Calculated properties

Compound	Space group	Case	Method	Remark	Result	observed
Ge1 S4 Sc2	#166	-	rVV10	-	heat of formation -0.9 eV/atom	-
Mg2 O4 Zr1	#55	-	PET-MAD-S 1.6 (machine-learned potential)	-	K_0 145 GPa	-
BeZnSnPbBi4	I-4	-	GGA-PBEsol	-	heat of formation 0.2 eV/atom	-
CaC2-type YC2	-	-1% uniaxial strain along [110]	GGA-PBEsol	-	mean atomic volume 13 Å3/atom	unstrained YC2 (I4/mmm): volume 13.95 Å³/atom (diffraction)
Ag1 Cu2 Pd3	#164	-	rSCAN	doubtful: it includes the strain energy of another functional's geometry	PdCu–PdAg mixing energy (Pm-3m endmembers as reference) 38.80 meV/atom	-
LuInTa2O8	Cm	-	r2SCAN+D3(BJ)-ATM	-	directionally averaged hole effective mass (harmonic mean) 4.189 m₀	-
Mn1 Te4 Zn3	#111	-0.8% biaxial strain in the (110) plane	HSE	-	highest Γ-point phonon frequency of the simulation cell 210.9 1/cm; largest atomic spin magnetic moment 4.592 μB; strain energy 0.985 meV/atom; mean in-plane stress σ_∥ (positive = tensile) -0.664 GPa	-
O6 Sr1 V2	#12	-	DFT-LDA	doubtful	directionally averaged hole effective mass (harmonic mean) 6.606 m₀	-
PtAg3	Pm-3m	+2% uniaxial strain along [001], other dimensions held	MACE-MPA-0 (machine-learned potential)	-	frequency of the lowest Γ-point optical mode (negative values denote imaginary frequencies) 91.51 1/cm	-
cubic perovskite CsMgCl3	#221	at 2 GPa	BLYP	-	static ε_r 10	-
ZrSn2S4Se2	P3m1	-	PET-OMat-S+D3(BJ) (machine-learned potential)	-	mean atomic volume 23 Å3/atom	-
Al2 Au1 Cu1 O4	#187	at 4 GPa	HSE	-	calculated lowest direct bandgap 2.706 eV	-
Cl3 Pu1	#176	+4.5% biaxial strain in the (0001) plane	GGA-PBEsol	-	perpendicular strain ε_⊥ along the (0001) normal -3.723 %	-
Fe1 Pd1 Sc2	#123	-	OFR2	-	mean atomic volume 16 Å3/atom	-
Ge2 Ru3 Ta1	#123	-	HSE	-	mean atomic volume 14 Å3/atom	-
Ge3 Hf4 Si1 Ta4	#38	-	GGA-PBEsol	-	calculated E_g 0.0 eV	-
Ga1 Hg1 S1 Te1	#164	-	HSE06+D3(BJ)	-	calculated E_g 0.0 eV	-
Cd1 K1 Rb1 Se4 Zn2	#8	-	r²SCAN	-	mean atomic volume 27 Å3/atom	-
ScV2N	Cmmm	-	PET-MAD-S 1.6 (machine-learned potential)	-	frequency of the lowest Γ-point optical mode (negative values denote imaginary frequencies) 169.5 1/cm	-
Ag1 Cl6 Rb1 Sn1	#149	on the lattice of CsAgSnCl6	DFT-LDA	-	frequency of the lowest Γ-point optical mode (negative values denote imaginary frequencies) 13.58 1/cm	-
Cu2 Ge1 Te3	#44	-	r²SCAN	-	mean atomic volume 27 Å3/atom	-
Sr5Se2S2Te	Cm	-	HSE	doubtful: it includes the strain energy of another functional's geometry	Sr5Se4Te–Sr5S4Te mixing energy (I4/m endmembers as reference) 3.978 meV/atom	-
Cr2 O6 Sb1 Sc1	#146	-	PET-OMat-S (machine-learned potential)	not the ground state	arithmetic mean of the Voigt and Reuss shear moduli 72.94 GPa; Hill-averaged Young's modulus 187.4 GPa; elastic modulus C11 266.9 GPa; elastic modulus C12 132.4 GPa; elastic modulus C13 92.29 GPa; elastic modulus C33 179.7 GPa	-
rhombohedral LaAlO3	-	-	r²SCAN	without LO-TO splitting	ω_max(Γ) 768 1/cm	-